DFT results

Formula; Symmetry; System; Theory; Remark; Result; experiment
LaAuS2; Pnnm, No. 58; -; GW (G0W0@r2SCAN); -; calculated electronic band gap 2.39 eV; -
Sr2AlAsO6; Fm-3m, No. 225; +2% strain along the [111] axis, no transverse cell relaxation; PET-OMat-S (machine-learned potential); -; "E_strain 4.826 meV per atom; uniaxial stress (tension positive) 6.806 GPa"; -
GdSnC; P4/nmm; on the lattice of GdSnO; hybrid DFT (HSE06); -; calculated electronic band gap 0.00 eV; -
MgTiRhIn; F-43m, No. 216; -; DFT (r2SCAN); -; hole effective mass mh* harmonically averaged over directions 0.878 m_0; -
CoSbS; Pca21; -; DFT (PBEsol); -; highest Γ-point phonon frequency of the simulation cell 364.0 cm^-1; -
Zn8SeTe7; P3m1; -3% biaxial strain in the (10-10) plane; DFT-LDA; -; calculated Eg (direct) 0.694 eV; -
AgAuSn8; C222, No. 21; -; DFT-LDA; doubtful: the cell and its end members may not have kept one structure; mixing energy relative to AuSn4 and AgSn4 in the Ccce structure 0.456 meV per atom; -
stannite-type CuMn2InSe4; I-42m; -; hybrid DFT (HSE06); -; mean atomic volume 25.3 Å³/atom; -
HfTi3C2As2; P3m1, No. 156; -; vdW-DF3-opt1; -; density of states within about 0.2 eV of the Fermi energy 0.676 states/eV per atom; -
IrCuAl2; P-6m2; -; SOGGA11; -; enthalpy of formation -0.40 eV/atom; -
Y2SiS; R-3m, No. 166; -; HSEsol; -; calculated electronic band gap 0.00 eV; -
orthorhombic barium disilicide; Pnma, No. 62; +0.8% biaxial strain parallel to (010); GLLB-SC; -; calculated Eg (direct) 1.847 eV; BaSi2 (Pnma): smallest direct gap = 1.39 eV (film, 500 nm, 295 K, direct absorption edge from photocurrent spectrum)